Crystal  Space group  Case  Functional  Remark  Result  lab value
Ti3CN2  C2/m  Immm order  r²SCAN  -  DOS near EF (about ±0.4 eV) 0.343 states/eV per atom; E − E(C2/c ordering) 1.563 meV/atom  -
Nb2Se3  P21/m  -1.2% uniaxial strain along [100]  GFN1-xTB (tight binding)  -  atomic volume 18.1 Å³ per atom  unstrained Nb2Se3 (P21/m): volume 20.02 Å³/atom (diffraction)
La2Ni8ZnGa  P-6m2  -  r²SCAN  -  heat of formation -0.33 eV/atom  -
ordered Sc₀.₆Al₀.₄N  Immm, No. 71  +0.5% isotropic strain within the (001) plane  GGA-PBEsol  -  longest N bond length in the first coordination shell 2.246 Å; strain perpendicular to the (001) plane -0.211 %  -
NbW3  P4/mmm  -  GGA-PBEsol  -  atomic volume 16.0 Å³ per atom  -
HfTaAlC  P3̄m1, No. 164  -  SCAN  -  DOS near EF (about ±0.2 eV) 0.299 states/eV per atom  -
CrTiNbN₃  P3̄m1, No. 164  33% unlike-species pairs, P3̄m1 ordering  TPSS  doubtful: it includes the strain energy of another functional's geometry  E − E(P3m1 ordering) -2.088 meV/atom  -
rhombohedral caesium germanium bromide  -  -  r²SCAN  -  computed smallest direct gap 1.487 eV  -
SnSi₁₁  P3m1, No. 156  -  r²SCAN  -  atomic volume 21.2 Å³ per atom  -
CrO3  Ama2  +3% uniaxial strain along [100], other dimensions held  optB88-vdW  doubtful  hole conductivity effective mass (directional harmonic mean) 2.225 m₀  -
zinc indium telluride  I4̄, No. 82  +1% isotropic strain within the (001) plane  LDA  -  computed smallest direct gap 0.838 eV  unstrained ZnIn2Te4 (I-4): smallest direct gap 1.87 eV (reflectivity)
WMoBi2Cl2  P-6m2  -  rVV10  -  computed E_gap 0.00 eV  -